Simulation summary

1. ZrTiN2 [R-3m], (10-10) surface, 3.6 Å film: PBEsol average nearest-neighbor distance ⟨d_NN⟩ 2.050 Å, vertical distance between the film's topmost and bottommost nuclei 2.447 Å, min. internuclear distance 1.975 Å
2. BeZrB, slab model of the (11-20) surface, about 8 Å thick (on the ordered crystal's own axes), with Ti for the outermost Be: LDA vacuum work function 3.80 eV
3. beta-Si₃N₄: PBEsol (remark: doubtful: it includes the strain energy of another functional's geometry) E_form -1.26 eV per atom [experimental value: formation enthalpy = -828 kJ/mol (powder, 298.15 K, fluorine combustion calorimetry)]
4. In₂GaAs₃(100) slab [No. 44], 4.2 Å film: PBE conduction band minimum below the vacuum level 3.58 eV
5. SrSi₂ [No. 213], neutral missing Si atom, 24-atom cell, Sr-rich: r²SCAN E_form 0.47 eV
6. In₂GaAl₃As₆(100) slab [No. 12], 6.8 Å film: LDA calculated band gap 0.00 eV
7. SnGe2SeTe2 [P3m1]: PBE average volume per atom 28.1 Å³ per atom
8. InCu₃O₂ [No. 166], neutral missing Cu atom, 24-atom cell: PBEsol (remark: doubtful) density of states within about 0.4 eV of the Fermi energy 0.162 states/eV per atom
9. Nb₂W₃ [No. 139], neutral missing W atom (next to 8 W), 25-atom cell: r²SCAN density of states within about 0.4 eV of the Fermi energy 0.715 states/eV per atom
10. ordered VCl₁.₅Br₁.₅, 2D sheet: r²SCAN magnetic moment 0.50 μB per atom
11. CuAl4 [Immm], (001) surface, 7.0 Å film: PBEsol vacuum work function 4.09 eV
12. ordered PbS₀.₈Se₀.₂(11-20) slab [No. 166], 8.4 Å film: PBEsol surface energy γ 0.37 J/m2